First-principles data

tetragonal Ti5CN4 [I4/mmm]
functional: DFT (PBEsol)
elastic constant C33: 627.5 GPa
elastic constant C44: 184.1 GPa
Poisson's ratio (Hill average): 0.215
longitudinal speed of sound in a polycrystal: 10.26 km/s
transverse speed of sound in a polycrystal: 6.185 km/s
elastic Debye temperature: 964.8 K
lab value: Ti5CN4 (alloy, Fm-3m): Poisson's ratio 0.212 (298 K, sound velocity)

tetragonal Ta4FeRh [P4/mcc]
functional: DFT (PBEsol)
elastic constant C33: 379.0 GPa
elastic constant C44: 59.58 GPa
Poisson's ratio (Hill average): 0.376
longitudinal speed of sound in a polycrystal: 4.606 km/s
transverse speed of sound in a polycrystal: 2.052 km/s
elastic Debye temperature: 273.8 K

tetragonal LaPt3B [P4mm]
functional: DFT (PBEsol)
elastic constant C33: 270.4 GPa
elastic constant C44: 58.61 GPa
Poisson's ratio (Hill average): 0.340

trigonal Ta3MoGa2C2 [P3m1]
functional: DFT (PBEsol)
elastic constant C33: 307.4 GPa
elastic constant C44: 155.7 GPa
Poisson's ratio (Hill average): 0.265
longitudinal speed of sound in a polycrystal: 5.449 km/s
transverse speed of sound in a polycrystal: 3.080 km/s
elastic Debye temperature: 425.6 K